Calculated properties

DFT-PBE run on ScBN2 (space group #166) (remark: doubtful: it includes the strain energy of another functional's geometry) finished: ΔE_f = -0.19 eV atom⁻¹
MACE-MPA-0 (machine-learned potential) run on Sc3LaB (scandium lanthanum boride) (space group #221) finished: ΔE_f = -0.03 eV atom⁻¹
DFT-PBE run on Y2InN3 (yttrium indium nitride) (space group #15) finished: ΔE_f = -1.04 eV atom⁻¹
SCAN run on MgHgZn2Te4 (magnesium mercury zinc telluride) (space group #115) (remark: doubtful: it includes the strain energy of another functional's geometry) finished: ΔE_f = -0.51 eV atom⁻¹
PET-MAD-S 1.6+D3(BJ) (machine-learned potential) run on BaZn2F6 (barium zinc fluoride) (space group #164) finished: ΔE_f = -2.99 eV atom⁻¹
SevenNet-0 (machine-learned potential) run on magnesium phosphide (space group #224) finished: ΔE_f = -0.52 eV atom⁻¹; vs experimental value: Mg3P2 (Ia-3): formation enthalpy -464.6 kJ/mol (298 K, relative to white phosphorus)
PBE+D3(BJ) run on TaMoS4 (tantalum molybdenum sulfide) (space group #187) finished: ΔE_f = -1.09 eV atom⁻¹
PBE+D3(BJ) run on monoclinic indium monoselenide (space group #12) finished: ΔE_f = -0.48 eV atom⁻¹; vs experimental value: InSe (phase not stated): formation enthalpy -28.2 kcal/mol (298 K, combustion calorimetry)
TPSS run on TaNb3VN5 (tantalum niobium vanadium nitride) (space group #160) (remark: doubtful: it includes the strain energy of another functional's geometry) finished: ΔE_f = -1.01 eV atom⁻¹
DFT-PBE run on RuNiSi (ruthenium nickel silicide) (space group #216) finished: ΔE_f = 0.05 eV atom⁻¹
vdW-DF-cx run on Al2Ge2O5 (space group P-3m1) (remark: doubtful: it includes the strain energy of another functional's geometry) finished: ΔE_f = -1.93 eV atom⁻¹
DFT-PBE run on YScAl2N4 (yttrium scandium aluminum nitride) (space group #25) finished: ΔE_f = -1.33 eV atom⁻¹
DFT-PBEsol run on ZrVSi2 (zirconium vanadium silicide) (space group #47) (remark: doubtful: it includes the strain energy of another functional's geometry) finished: ΔE_f = -0.40 eV atom⁻¹
DFT-PBE run on Ba2RuSnO6 (barium ruthenium tin oxide) (space group #123) (remark: doubtful: it includes the strain energy of another functional's geometry) finished: ΔE_f = -1.99 eV atom⁻¹
DFT-PBE run on Sr3V7B2 (strontium vanadium boride) (space group #194) finished: ΔE_f = 0.49 eV atom⁻¹
MACE-MPA-0+D3(BJ) (machine-learned potential) run on CsCuH2O2 (space group #5) finished: ΔE_f = -1.08 eV atom⁻¹
DFT (LDA) run on dinickel germanide (space group #194) finished: ΔE_f = -0.29 eV atom⁻¹; vs experimental value: Ni2Ge (Pnma): formation enthalpy -26.3 kcal/mol, or -0.38 eV/atom (298 K)
MS2 run on intermetallic Sc5Sn3 (space group #193) (remark: doubtful: it includes the strain energy of another functional's geometry) finished: ΔE_f = -0.76 eV atom⁻¹
DFT-PBE run on BeMgO2 (beryllium magnesium oxide) (space group #156) finished: ΔE_f = -2.53 eV atom⁻¹
DFT-r2SCAN run on TaAsO (space group #14) finished: ΔE_f = -1.39 eV atom⁻¹
DFT-r2SCAN run on In2GeSiO7 (space group #12), ordered C2/m structure with 100% unlike-atom pairs finished: ΔE_f = -2.20 eV atom⁻¹
DFT-PBE run on Sc10FeSnGe6 (scandium iron tin germanide) (space group #162) finished: ΔE_f = -0.63 eV atom⁻¹
DFT-r2SCAN run on HfCo2GeSi4 (space group #6) (remark: doubtful: it includes the strain energy of another functional's geometry) finished: ΔE_f = -0.20 eV atom⁻¹
rev-vdW-DF2 run on W3MoSe6Te2 (space group #6) finished: ΔE_f = -0.45 eV atom⁻¹
SevenNet-l3i5+D3(BJ) (machine-learned potential) run on hafnium orthosilicate (space group #3) finished: ΔE_f = -3.04 eV atom⁻¹; vs experimental value: HfSiO4 (I41/amd): formation enthalpy -2050 kJ/mol (powder, 298 K, drop solution calorimetry)
DFT-PBE run on Ni3ZnC (nickel zinc carbide) (space group #221) finished: ΔE_f = -0.08 eV atom⁻¹
DFT-PBEsol run on PbGeCO (space group P3m1) finished: ΔE_f = 0.39 eV atom⁻¹
SCAN run on IrPtAgAl (space group P4mm) (remark: doubtful: it includes the strain energy of another functional's geometry) finished: ΔE_f = -0.25 eV atom⁻¹
PET-MAD-S 1.6 (machine-learned potential) run on MgZnF4 (magnesium zinc fluoride) (space group #65) finished: ΔE_f = -3.24 eV atom⁻¹
DFT-PBEsol run on NbMnN (space group I-4m2) (remark: doubtful: it includes the strain energy of another functional's geometry) finished: ΔE_f = -0.65 eV atom⁻¹
PET-OMat-S (machine-learned potential) run on intermetallic TaZn3 (space group #221) finished: ΔE_f = -0.07 eV atom⁻¹
DFT-PBE run on In6SbAs5 (space group P3m1) finished: ΔE_f = -0.21 eV atom⁻¹